First-principles data

DFT-PBEsol gives ReMoSe3Te (space group P3m1) (under 6 GPa) a total magnetic moment per atom of 0.1 Bohr magnetons per atom.

DFT-PBE predicts that CoFe intermetallic (space group Cmmm) has a total magnetic moment per atom of 2.2 Bohr magnetons per atom. When CoFe (Pm-3m) is measured, the saturation moment per atom is 2.4 μB (nearly complete atomic order).

revPBE predicts that CaMn2As2 (calcium manganese arsenide) (space group P-3m1) (ε_biax = +2% in the (0001) plane) has a total magnetic moment per atom of 0.0 Bohr magnetons per atom.

DFT (LDA) predicts that Mn4Na4PAs3 (space group P4mm) (ε_biax = -0.8% in the (100) plane) has a total magnetic moment per atom of 0.0 Bohr magnetons per atom.

PW91 gives Fe13Co3 intermetallic (space group P4/mmm) a total magnetic moment per atom of 2.3 Bohr magnetons per atom.

DFT (LDA) gives 1T-VTe2 (space group P-3m1) (+2% uniaxial strain along [0001]) a total magnetic moment per atom of 0.2 Bohr magnetons per atom.

LDA (VWN) gives KMnH3 (potassium manganese hydride) (space group Pm-3m) a total magnetic moment per atom of 0.8 Bohr magnetons per atom.

DFT-PBE gives SrV12Mn16 intermetallic (space group I-42m) a total magnetic moment per atom of 0.0 Bohr magnetons per atom.

DFT-PBE gives Mg2TiCrO6 (magnesium titanium chromium oxide) (space group P4/mmm) a total magnetic moment per atom of 0.2 Bohr magnetons per atom.

DFT-PBE gives Fe3Co2Ni7 intermetallic (space group P-4m2) a total magnetic moment per atom of 1.3 Bohr magnetons per atom.

DFT-PBE predicts that CdCr2O4 (cadmium chromium oxide) (space group Fd-3m) (in the unit cell of CoCr2O4) has a total magnetic moment per atom of 0.9 Bohr magnetons per atom.

revPBE predicts that Sr2RuNbO6 (space group I4/m) has a total magnetic moment per atom of 0.1 Bohr magnetons per atom.

PW91 predicts that Re3Co5 intermetallic (space group Pmm2) has a total magnetic moment per atom of 0.6 Bohr magnetons per atom.

AM05 predicts that MnFe3Pt2Pd2 intermetallic (space group Pmmm) has a total magnetic moment per atom of 1.7 Bohr magnetons per atom.

DFT-PBE gives L12 PtFe3 a total magnetic moment per atom of 2.0 Bohr magnetons per atom. When Fe0.75Pt0.25 (alloy, Fm-3m) is measured, the saturation moment per atom is 2.02 μB (experiment).

optB88-vdW gives Mn2FeCo (space group P4/mmm) a total magnetic moment per atom of 1.8 Bohr magnetons per atom.